formula, space group, lab value, functional, remark, E_form [eV/atom]
Cd2ScZn, F-43m, -, vdW-DF3-opt2, -, -0.23
SrAuZn, Imma, -, r2SCAN, -, -0.46
dicobalt boride, I4/mcm, -, LDA, -, -0.34
Mg2CrSO8, Amm2, -, r2SCAN, -, -2.19
CaRu2GeAs, I4mm, -, PET-OMat-S (machine-learned potential), -, -0.58
AgCdI3, C2/m, -, SevenNet-0+D3(BJ) (machine-learned potential), -, -0.68
CsRbKP, F-43m, -, PBEsol+D3, -, -0.24
AgCuMgSiTe4, I-4, -, PBEsol, -, -0.23
VRu3B, Pm-3m, -, r2SCAN, -, -0.06
AgZnSO4F, C2/c, -, optB88-vdW, doubtful: it includes the strain energy of another functional's geometry, -1.48
Al2TaC3, P-3m1, -, LDA, -, 0.06
VIrNi, P63/mmc, -, PBEsol, -, -0.35
Ga2AlBi3, Pmm2, -, PBEsol, -, 0.08
MgCaTe2, P4/mmm, -, PET-OMAD-S+D3(BJ) (machine-learned potential), -, -1.23
Nb2Mo2V3CrC4, I4mm, -, PBEsol, -, -0.31
WPd2, I4/mmm, -, TM, -, 0.10
Mn2IrB2, Cmmm, -, r2SCAN, -, -0.41
B6C, R-3m, -, SCAN+rVV10, -, -0.06
Cs3RbAg2Bi2, Pm, -, PBEsol, -, -0.31
CsCl-type RuSi, Pm-3m, RuSi (phase not stated): formation enthalpy -84.098 kJ/mol, r2SCAN-L, -, -0.50
Ni3PtAl4, Pmmm, -, HSE06, -, -0.81
CuAl3P2Se2, P-4m2, -, PET-OMat-S+D3(BJ) (machine-learned potential), -, -0.57
ordered Ba0.5Ca0.5Si2, P-3m1, -, rSCAN, doubtful: it includes the strain energy of another functional's geometry, -0.38
BaAu2HfSe3S, P1, -, r2SCAN, -, -1.19
lutetium orthoaluminate, R3c, -, HSE06, doubtful: it includes the strain energy of another functional's geometry, -3.43
RbCsPtF6, P312, -, HSE06, -, -2.21
ScNb2Si2, P4/mbm, -, r2SCAN, -, -0.77
CaTiCu2, P4/mmm, -, r2SCAN, -, -0.01
CrAu3, Pm-3m, -, r2SCAN-L, -, 0.03
HfNb2VN4, P3m1, -, HSE06, -, -1.27
NbNi, P4/mmm, "Nb6.5Ni6.5 (alloy, R-3m): formation enthalpy -293.8 kJ/mol (calorimetry)", MS2, -, -0.13
Cu2HgSiSTe2Se, Cm, -, PBEsol, -, -0.19